Computed values

TASK predicts that C₄H₄N₈ (P2₁/c, #14) (at 6 GPa) (remark: doubtful) has a hole effective mass (harmonic mean over directions) of 2.115 m_e.
PBEsol predicts that Mg₈SeTe₇ (Fmm2, #42) (-0.75% biaxial strain in the (100) plane) has a hole effective mass (harmonic mean over directions) of 0.429 m_e, an elastic strain energy of 0.671 meV atom⁻¹ and an average in-plane stress (tensile positive) of -0.428 GPa.
r2SCAN+D3(BJ) predicts that Sn₆H₁₆O₄P₂ (P1̄, #2) (-0.75% biaxial strain in the (100) plane) has a hole effective mass (harmonic mean over directions) of 1.319 m_e, an elastic strain energy of 0.169 meV atom⁻¹ and an average in-plane stress (tensile positive) of -0.206 GPa.
TASK predicts that KMg₄Sb₃ (R3̄m, #166) has a hole effective mass (harmonic mean over directions) of 0.395 m_e.
non-SCC DFTB+LJ (tight binding) predicts that rhombohedral molybdenum disulfide (+4.5% shear strain between [1-100] and [0001]) has a hole effective mass (harmonic mean over directions) of 0.741 m_e. In the lab, unstrained MoS2 (2H, P63/mmc) shows a hole mass of 0.8 m_e (in the basal plane, 20 K, ARPES).
HSE06 gives B2 strontium oxide (at 5 GPa) (remark: doubtful: two programs disagree under PBEsol) a hole effective mass (harmonic mean over directions) of 0.713 m_e.
r2SCAN+SOC predicts that lanthanum oxyorthosilicate (C2/c, #15) (-1.5% biaxial strain in the (001) plane) has a hole effective mass (harmonic mean over directions) of 2.399 m_e, an elastic strain energy of 2.814 meV atom⁻¹ and an average in-plane stress (tensile positive) of -1.794 GPa.
PBEsol gives Mg2ScNbO6 (Fm-3m) (remark: doubtful) a hole effective mass (harmonic mean over directions) of 1.552 m_e.
vdW-DF3-opt1 predicts that C₂₀H₁₆Br₂ (P1̄, #2) (at 1.5 GPa) (remark: doubtful) has a hole effective mass (harmonic mean over directions) of 3.322 m_e.
r²SCAN gives Mg5Se4Te (R3m) a hole effective mass (harmonic mean over directions) of 0.532 m_e.
rVV10 predicts that C₅H₁₆N₂O₁₀P₂ (P1̄, #2) (at 1 GPa) (remark: doubtful) has a hole effective mass (harmonic mean over directions) of 7.537 m_e.
PBEsol predicts that tetragonal zinc orthotitanate (remark: doubtful) has a hole effective mass (harmonic mean over directions) of 1.655 m_e.
HSE06+D3 predicts that C₂₈H₂₄N₂O₄Se₄ (P1̄, #2) (remark: doubtful) has a hole effective mass (harmonic mean over directions) of 5.379 m_e.
r2SCAN+rVV10 predicts that carbon diselenide (Pa3̄, #205) has a hole effective mass (harmonic mean over directions) of 1.164 m_e.
PBEsol gives Ga₅Al₂Sb₇ (I4̄m2, #119) a hole effective mass (harmonic mean over directions) of 0.061 m_e.
PBEsol predicts that Mg₄CdHgS₆ (P1, #1) (remark: doubtful) has a hole effective mass (harmonic mean over directions) of 0.559 m_e.
SOGGA11 predicts that 2H delafossite silver aluminate (+2.25% shear strain between [0001] and [11-20]) (remark: doubtful) has a hole effective mass (harmonic mean over directions) of 2.993 m_e.
PBEsol gives BaSiV₂O₈ (P3̄m1, #164) (remark: doubtful) a hole effective mass (harmonic mean over directions) of 1.840 m_e.
r2SCAN+D3(BJ) predicts that HRhS2 (Pmn21) has a hole effective mass (harmonic mean over directions) of 0.884 m_e.
PBEsol predicts that La2AgAuO4 (P-1) (-1% uniaxial strain along [010]) (remark: doubtful) has a hole effective mass (harmonic mean over directions) of 0.758 m_e.
GFN1-xTB (tight binding) gives Ge (P43212) a hole effective mass (harmonic mean over directions) of 0.203 m_e. In experiments on Ge (Fd-3m), the hole mass is 0.3 m_e (298 K).
mTASK predicts that LiBaPb₃B₃N₆ (R3̄m, #166) has a hole effective mass (harmonic mean over directions) of 0.415 m_e.
r²SCAN gives Li₂ZnSiTe₄ (I4̄, #82) a hole effective mass (harmonic mean over directions) of 0.403 m_e, a shear modulus (VRH average) of 14.07 GPa, a Hill-averaged Young's modulus of 36.56 GPa, an elastic stiffness constant C11 of 44.12 GPa and an elastic stiffness constant C12 of 19.15 GPa.
LDA gives zirconium titanate (Pmmm, #47) (-2.4% uniaxial strain along [010]) a hole effective mass (harmonic mean over directions) of 2.029 m_e.